Benchmark for Heusler Co2MnSn

Net moment
- calculated, r²SCAN+SOC: 1.303 μB/atom
- calculated, r²SCAN+rVV10: 1.296 μB/atom
- calculated, HSE06: 1.518 μB/atom
- calculated, LDA: 1.252 μB/atom
- calculated, MS2: 1.252 μB/atom
- calculated, PBEsol+SOC: 1.255 μB/atom
- calculated, optB88-vdW: 1.258 μB/atom
- calculated, mBEEF: 1.321 μB/atom
- calculated, OFR2: 1.258 μB/atom
- calculated, SOGGA: 1.254 μB/atom
- calculated, revTPSS: 1.26 μB/atom
- calculated, GGA-PBE: 1.26 μB/atom
- calculated, GGA-PBEsol: 1.254 μB/atom
- calculated, r²SCAN: 1.3 μB/atom
- experiment: 1.27 μB (saturation moment per atom, saturation magnetisation)
- experiment: 1.26 μB/atom (at 5 K, by SQUID magnetometry, on a polycrystal)
- experiment: 1.24 μB (saturation moment per atom, low temperature compared to Tc, SQUID magnetometry)
- experiment: 1.25 μB (saturation moment per atom, L2_1 Heusler, magnetic measurements)

Lattice constant a
- calculated, PBE+D3: 5.926 Å
- calculated, LDA: 5.836 Å
- calculated, LAK: 6.105 Å
- calculated, r²SCAN+D3: 5.922 Å
- calculated, PBE0: 6.154 Å
- calculated, r²SCAN: 5.952 Å
- calculated, AM05: 5.893 Å
- calculated, GGA-PBE: 5.987 Å
- calculated, GGA-PBEsol: 5.901 Å
- calculated, vdW-DF-cx: 5.914 Å
- calculated, r²SCAN+D4: 5.933 Å
- calculated, rVV10: 6.014 Å
- calculated, HSE06: 6.168 Å
- calculated, r²SCANh: 6.088 Å
- experiment: 6 Å (L2_1 full Heusler)
- experiment: 5.989 Å (L2_1 (Heusler))
- experiment: 5.999 Å (L2_1 Heusler)

Formation energy
- calculated, LDA: -0.057 eV/atom
- calculated, GGA-PBE: -0.084 eV/atom
- calculated, SOGGA: -0.163 eV/atom
- calculated, OFR2: -0.155 eV/atom
- calculated, GGA-PBEsol: -0.109 eV/atom
- calculated, HSE06: -0.151 eV/atom
- calculated, vdW-DF2: 0.045 eV/atom
- calculated, r²SCAN: -0.132 eV/atom
- calculated, RPBE: -0.092 eV/atom
- calculated, r²SCANh: -0.088 eV/atom
- calculated, LAK: 0.032 eV/atom
- calculated, PBE0: -0.162 eV/atom
- calculated, MACE-MPA-0 (machine-learned potential): -0.126 eV/atom
- calculated, rVV10: -0.051 eV/atom
- experiment: -62.41 kJ/mol, or -0.1617 eV/atom (formation enthalpy, powder, 298 K, high-temperature direct synthesis calorimetry)
- experiment: -62.5 kJ/mol, or -0.162 eV per atom (formation enthalpy, give or take 0.029, at 298 K, by direct synthesis calorimetry)

Volume
- calculated, PBE0: 14.57 Å³/atom
- calculated, OFR2: 12.89 Å³/atom
- calculated, PET-OMATPES (a learned potential that was trained on r²SCAN), at its own relaxed structure and not DFT's: 13.21 Å³/atom
- calculated, HSE06: 14.67 Å³/atom
- calculated, LDA: 12.45 Å³/atom
- calculated, rev-vdW-DF2: 13.15 Å³/atom
- calculated, RPBE: 13.79 Å³/atom
- calculated, r²SCAN: 13.17 Å³/atom
- calculated, rVV10: 13.59 Å³/atom
- calculated, HSEsol: 13.43 Å³/atom
- calculated, GGA-PBE: 13.42 Å³/atom
- calculated, revPBE: 13.68 Å³/atom
- calculated, GGA-PBEsol: 12.84 Å³/atom
- calculated, r²SCANh: 14.1 Å³/atom
- experiment: 13.57 Å³/atom (diffraction)